Computed values

r2SCAN+rVV10 run on Ga3InSb4 [No. 31] finished: calculated smallest valence-to-conduction band separation at the same k-point = 0.33 eV; vs measured: Ga0.75In0.25Sb (alloy, F-43m): band gap = 0.5 eV (polycrystal, 300 K, electrical and optical)
r2SCAN+rVV10 run on SiNF [Pca21], no spin finished: calculated smallest valence-to-conduction band separation at the same k-point = 6.42 eV
r2SCAN+rVV10 run on TiSiOF6 [No. 4] finished: calculated smallest valence-to-conduction band separation at the same k-point = 3.19 eV
HSE run on Cs2BaTe2 [Ibam] finished: calculated smallest valence-to-conduction band separation at the same k-point = 2.97 eV
HSE run on MgBaNa2I6 [No. 4] finished: calculated smallest valence-to-conduction band separation at the same k-point = 4.37 eV, bandgap calculated with spin–orbit coupling (SOC) = 4.04 eV
HSE run on MoGa3Zn2O8 [No. 95] finished: calculated smallest valence-to-conduction band separation at the same k-point = 2.03 eV, density ρ = 6.28 g cm⁻³, decomposition energy (negative if stable) = 25 meV atom⁻¹
r2SCAN+rVV10 run on Bi2IrSe5 [P-1] finished: calculated smallest valence-to-conduction band separation at the same k-point = 0.34 eV
HSE run on OsSbO4 [P21/m] finished: calculated smallest valence-to-conduction band separation at the same k-point = 1.88 eV
r²SCAN run on Cu2Se [P43212] finished: calculated smallest valence-to-conduction band separation at the same k-point = 0.94 eV; vs measured: Cu2Se (fluorite, Fm-3m): band gap = 1.2 eV (300 K, direct, uncertain)
HSE run on ZrYLiON2 [No. 160] finished: calculated smallest valence-to-conduction band separation at the same k-point = 3.78 eV, bandgap calculated with spin–orbit coupling (SOC) = 3.08 eV
r2SCAN+U run on FeMoF6 [Pmn21] finished: calculated smallest valence-to-conduction band separation at the same k-point = 1.13 eV
r²SCAN run on ZnRb5GeBr3 [No. 51] finished: calculated smallest valence-to-conduction band separation at the same k-point = 0.20 eV
HSE run on HgNdCsPo3 [No. 63] (remark: 4f levels left out) finished: calculated smallest valence-to-conduction band separation at the same k-point = 0.95 eV
HSE run on In2CuLiTe4 [No. 7] finished: calculated smallest valence-to-conduction band separation at the same k-point = 1.59 eV, bandgap calculated with spin–orbit coupling (SOC) = 1.32 eV
HSE run on BiNaO2 [No. 9] finished: calculated smallest valence-to-conduction band separation at the same k-point = 2.21 eV
r²SCAN run on Sc2PtO4 [No. 64], ISPIN = 1 finished: calculated smallest valence-to-conduction band separation at the same k-point = 2.09 eV
HSE run on Cu3AsS4 [No. 121] finished: calculated smallest valence-to-conduction band separation at the same k-point = 0.85 eV, bandgap calculated with spin–orbit coupling (SOC) = 0.70 eV; vs measured: band gap = 1.2 eV
r2SCAN+U+rVV10 run on CoCu2SbO5 [No. 14] finished: calculated smallest valence-to-conduction band separation at the same k-point = 0.72 eV
r2SCAN+U run on NiCdO2 [No. 166] finished: calculated smallest valence-to-conduction band separation at the same k-point = 1.09 eV
r2SCAN+U run on VGa2Fe2O8 [No. 11] finished: calculated smallest valence-to-conduction band separation at the same k-point = 1.45 eV
r²SCAN run on NbIn2O5 [No. 13] finished: calculated smallest valence-to-conduction band separation at the same k-point = 1.19 eV
r2SCAN+rVV10 run on InLaSe3 [No. 62] finished: calculated smallest valence-to-conduction band separation at the same k-point = 1.30 eV
HSE run on GaBiO3 [No. 63] finished: calculated smallest valence-to-conduction band separation at the same k-point = 3.78 eV
HSE run on Al2Ca2O5 [No. 46] finished: calculated smallest valence-to-conduction band separation at the same k-point = 5.30 eV
r²SCAN run on SrZnAl2S5 [Pna21] finished: calculated smallest valence-to-conduction band separation at the same k-point = 3.90 eV
HSE run on Fe3MnY2La2O12 [No. 14] finished: calculated smallest valence-to-conduction band separation at the same k-point = 2.11 eV
r2SCAN+U+rVV10 run on Sn2NiO5 [No. 31] finished: calculated smallest valence-to-conduction band separation at the same k-point = 0.67 eV
HSEsol run on Mg2Pb3O8 [No. 12] finished: calculated smallest valence-to-conduction band separation at the same k-point = 1.15 eV, density ρ = 7.72 g cm⁻³
HSE run on Cr4CuGdS8 [No. 216] finished: calculated smallest valence-to-conduction band separation at the same k-point = 2.29 eV
HSE run on Ca2Si [Fm-3m] finished: calculated smallest valence-to-conduction band separation at the same k-point = 1.06 eV; vs measured: Ca2Si (Pnma): band gap = 0.9 eV (298 K)
HSE run on ReBaO3 [No. 221] finished: calculated smallest valence-to-conduction band separation at the same k-point = 2.83 eV, density ρ = 9.41 g cm⁻³, decomposition energy (negative if stable) = 32 meV atom⁻¹
vdW-DF-cx run on GaSe [Pnnm] finished: calculated smallest valence-to-conduction band separation at the same k-point = 1.34 eV; vs measured: GaSe (phase not stated): smallest direct gap = 2.02 eV (single crystal, 298 K)